Calculated properties

Ru3OsGa4Al4 [P4mm] by r2SCAN, with independent particles => extinction coefficient k of the film at 365 nm 2.42, film n at 365 nm 3.99
Li16Cu3Ag4AuSb8 [P-4m2] by r2SCAN+rVV10 => compression modulus 56 GPa
SrZn2Sb2 [P-3m1, No. 164] by r2SCAN+rVV10 => calculated E_gap 0.00 eV [experimental value: band gap = 0.27 eV (polycrystal, thermal gap from the Seebeck maximum)]
Al4Rh2O9 [P-3c1, No. 165], temperature: 300 by Boltzmann equation in r2SCAN => average κ_L (r2SCAN, 300 K) 16.9 W/(m·K), lattice thermal conductivity along the least conductive direction at 300 K (BTE, r2SCAN) 16.76 W/(m·K), max-to-min anisotropy ratio of the phonon thermal conductivity at 300 K from r²SCAN BTE calculations 1.03, mean relative phonon linewidth at 300 K (BTE, r2SCAN) 0.83 %, relative coherence contribution to the lattice thermal conductivity at 300 K (BTE, r2SCAN) 3.60 %
ThVO3 [Pnma, No. 62] by r2SCAN+U => calculated density 8.69 g/cm^3, energy relative to competing phases 85 meV/atom
CuGeSiP3 [Cm, No. 8] by HSE06 => formation enthalpy -0.19 eV per atom
ZnSc8Ti9N18 [C2/m] by r2SCAN => photon-energy span of the optically clear window above the lowest-lying plasmon mode 0.00 eV, photon-energy span of the hyperbolic band 0.00 eV, metric chroma (C*) 15, CIELAB L* 48, red–green coordinate a* -8, b* (yellowness/blueness) -13
Mg4CdSb10 [I4_1, No. 80], temperature: 600, bands: hse06, carriers: holes, doping: 19 by AMSET without the carriers' screening of phonons (r2SCAN's bands fitted to HSE06's, with spin-orbit coupling) => μ_h (AMSET, 600 K) 43 cm2/V·s, hole mobility μ_h at 600 K along the second-highest-mobility axis (AMSET) 43 cm2/V·s, ratio of POP to total scattering rate for holes in the pristine crystal at T = 600 K 89 %, hole POP scattering rate at 600 K (undoped crystal) 59.9 per ps, μ_p from AMSET at 600 K and 10¹⁹ holes/cm³ 34 cm2/V·s, electrical conductivity σ computed with AMSET for 10¹⁹ cm⁻³ hole doping at 600 K 54 S/cm
chalcopyrite BeSnAs2 by HSE06 with spin-orbit coupling, on the junction's k-mesh => calculated band gap of the junction material with spin-orbit coupling 1.22 eV
AlSi2ON3 [P6_3/m, No. 176] by HSEsol => magnetic moment 0.00 Bohr magnetons per atom
LiCu2VSe4 [P-42m] by HSE06 => calculated E_g (direct) 1.79 eV, calculated density 4.22 g/cm^3, energy relative to competing phases 25 meV/atom
NaMnSe2 [R-3m, No. 166] by r2SCAN => compression modulus 47 GPa
Ca2Pr4Zn3 [I4/mmm], (001) surface by r2SCAN => E_surf 0.47 J m⁻²
zinc metatitanate (ZnTiO3) [P1, No. 1] by r2SCANh => volume per atom 10.2 Å^3/atom
Zr2CBr2 MXene by r2SCAN+D4 => volume per atom 20.3 Å^3/atom
Mg3ZnO4 [Pm-3m, No. 221] by Boltzmann equation in r2SCAN => relative coherence contribution to the lattice thermal conductivity at 300 K (BTE, r2SCAN) 3.00 %, max-to-min anisotropy ratio of the phonon thermal conductivity at 300 K from r²SCAN BTE calculations 1.00, lattice thermal conductivity along the least conductive direction at 300 K (BTE, r2SCAN) 23.15 W/(m·K), mean relative phonon linewidth at 300 K (BTE, r2SCAN) 1.50 %, average κ_L (r2SCAN, 300 K) 23.2 W/(m·K)
TaW5ReS22 [P1] by r2SCAN with independent particles and HSE06's gap, where absorption reaches 1 per μm (remark: by direct transitions alone, 0.47 eV above the indirect gap) => photon energy at which the absorption coefficient reaches 1 μm⁻¹ 2.40 eV
ThRu2Os2As10P2 [C2/m, No. 12] by PBEsol => volume per atom 17.6 Å^3/atom
GeB5As4 [I-4, No. 82], spin-orbit: if heavy by r2SCAN => electrical resistivity due to phonon scattering at 300 K in the direction of highest conductivity (r²SCAN plus any spin-orbit coupling correction) 15.28 μΩ cm, resistivity along the most resistive direction divided by that along the least resistive (r²SCAN, any spin-orbit correction included) 1.02, ρ_ph(77 K) from Ziman's formula (r2SCAN, with any SOC correction) 1.03 μΩ cm, temperature coefficient of resistivity (TCR) due to electron-phonon scattering at 300 K 0.552 % per K, r2SCAN Drude scattering time τ of electrons at 300 K, including any SOC correction 15.8 fs, r2SCAN plasma energy including any spin-orbit correction 4.46 eV
TiTaCN [P4/mmm, No. 123], (110) face by r2SCAN => E_surf 1.58 J m⁻²
TiW5Re2 [R-3m, No. 166] by r2SCAN => mean imaginary relative permittivity ε″ due to interband transitions in the 800–2500 nm range 57.4, ⟨σ_abs⟩/V over the 700–1350 nm band for a small sphere in H₂O 4.3 μm² per μm³, ⟨σ_abs⟩/V over the 400–700 nm band for a small sphere in H₂O 10.3 μm² per μm³
molybdenum dioxide (MoO2) [Pbcn, No. 60] by PBEsol => volume per atom 10.7 Å^3/atom [experimental value: MoO2 (P21/c): volume = 10.96 Å³/atom (diffraction)]
Cs8Pt [I4/m, No. 87] by r2SCAN => formation enthalpy 0.02 eV per atom
Fe4AlSi3 [Im-3m] by PBEsol => line resistivity at 8 nm linewidth and 300 K (square cross-section) 20.9 μΩ cm
orthorhombic BeSiN2 [Pna21] by a fit to the RPA's screening (on r2SCAN's bands) => inverse screening length 1.49 Å⁻¹
CaMg2H6 [P-31m, No. 162] by HSE06 => magnetic moment 0.00 Bohr magnetons per atom
SrAg2SiSe4 [Ama2] by Meep, on r2SCAN with the gap of HSE06 => 248 nm extinction ratio as a wire-grid polarizer 58.9 dB, wire-grid transmittance T at λ = 248 nm 41 %
MgNi3O4 [P4/mmm, No. 123], (001) face by r2SCAN+U => E_surf 1.10 J m⁻²
Tm2SnS5 [Imm2, No. 44] by HSE06 => volume per atom 25.6 Å^3/atom
Ta2O3Cl3 [Amm2, No. 38] by HSE06 => calculated E_g (direct) 1.96 eV, calculated density 3.86 g/cm^3
Al2VS4 [P-3m1] by r2SCAN+rVV10 => calculated density 2.77 g/cm^3, energy relative to competing phases 15 meV/atom, cohesive energy 4.80 eV per atom
NbWReS6 [P1, No. 1] by HSE06+D3 => calculated E_g (direct) 1.36 eV, calculated density 7.16 g/cm^3, energy relative to competing phases -14 meV/atom